{"compound": "Au2NiSn", "space_group": "Fm-3m", "method": "TPSS", "V/N [Å³/atom]": 16.8}
{"compound": "willemite-II Si3N4", "space_group": "I-43d", "method": "PBE+D3(BJ)", "V/N [Å³/atom]": 9.7, "expt.": "Si3N4 (P63/m): volume = 10.40 Å³/atom (295 K, diffraction)"}
{"compound": "MnFeSb", "space_group": "P4/nmm, tetragonal", "method": "PET-OMat-S (machine-learned potential)", "V/N [Å³/atom]": 16.2}
{"compound": "Al2AsSb", "space_group": "R3m, rhombohedral", "system": "-1.6% (0001) biaxial strain", "method": "PBE", "V/N [Å³/atom]": 26.2}
{"compound": "TaSiC2", "space_group": "P63mc, hexagonal", "method": "PBE", "V/N [Å³/atom]": 12.4}
{"compound": "K2ClBr", "space_group": "C2/m, monoclinic", "method": "PET-OMAD-S (machine-learned potential)", "V/N [Å³/atom]": 32.7}
{"compound": "NiFe", "space_group": "Pm-3m, cubic", "method": "PBEsol", "V/N [Å³/atom]": 11.1, "expt.": "NiFe (P4/mmm): volume = 11.49 Å³/atom (diffraction)"}
{"compound": "RhCu2Al6", "space_group": "I4/mmm, tetragonal", "system": "at 3 gigapascals", "method": "MS2", "V/N [Å³/atom]": 15.7}